Simulation summary

compound & symmetry & case & functional & remark & highest phonon wavenumber at q = 0 (without LO–TO splitting) [cm-1] & observed \\
\hline
tin(IV) oxide & #141 & using the TiO$_2$ cell parameters & DFT-PBE & without LO-TO splitting & 957 & unstrained SnO2 (P42/mnm): highest zone-centre phonon 781 cm⁻¹ (Raman) \\
Hf$_2$AgCd intermetallic & #99 & (001) in-plane biaxial strain of -1.5% & PET-OMAD-S (machine-learned potential) & without LO-TO splitting & 157 & - \\
strontium hafnium titanium oxide Sr$_2$HfTiO$_6$ & #38 & - & DFT-PBEsol & without LO-TO splitting & 782 & - \\
lanthanum yttrium titanium oxide LaYTi$_2$O$_6$ & #123 & - & SevenNet-0 (machine-learned potential) & without LO-TO splitting & 664 & - \\
Hg$_3$S$_2$Te & #156 & using the Cd$_3$S$_2$Te cell parameters & DFT-PBE & without LO-TO splitting & 260 & - \\
tantalum monophosphide & #109 & under uniaxial strain of -1.6% in the [100] direction & DFT-PBEsol & without LO-TO splitting & 411 & unstrained TaP (non-centrosymmetric body-centred tetragonal (NbAs type), I41md): highest zone-centre phonon 410.9 cm⁻¹ (single crystal, 300 K, polarized micro-Raman) \\
cadmoselite (cadmium(II) selenide) & - & - & DFT-PBEsol & without LO-TO splitting & 186 & - \\
alpha-gallium mononitride & - & - & DFT-r2SCAN & without LO-TO splitting & 697 & highest zone-centre phonon 692 cm⁻¹ (300 K, inelastic x-ray scattering) \\
osbornite (titanium(III) nitride) & - & +2% strain along [001], no Poisson relaxation & MEAM (force field) & without LO-TO splitting & 487 & - \\
GaIn$_2$P$_2$Sb & #44 & using the In$_2$GaAs$_2$Sb cell parameters & DFT-r2SCAN & without LO-TO splitting & 311 & - \\
OSb$_4$Se$_4$Te & #8 & - & SevenNet-0+D3(BJ) (machine-learned potential) & without LO-TO splitting & 345 & - \\
Cd$_4$Hg$_2$SeTe$_5$ & #156 & - & MACE-MPA-0 (machine-learned potential) & without LO-TO splitting & 156 & - \\